First-principles data

Calculations on rhombohedral dibismuth tritelluride with MS-B86bl yield a calculated largest spacing between adjacent energy levels near the Fermi level of 0.511 eV and a calculated E_gap (HOMO-LUMO) of 0.511 eV. As measured, Bi2Te3 (R-3m) has a band gap of 0.15 eV (rhombohedral tetradymite, spectroscopy).
With LDA, we obtain for a free-standing 2D crystal of CuTeSeCl [P2₁/c, no. 14] (3L) an electron affinity (EA) of 4.46 eV.
With r2SCAN+D3(BJ)-ATM, we obtain for BaCaTe₄ [P4/nbm, no. 125] a formation energy of -1.34 eV/atom.
Calculations on LaSn [P2₁/m, no. 11] with MACE-MPA-0 (machine-learned potential) yield a V/N of 32.2 A^3/atom.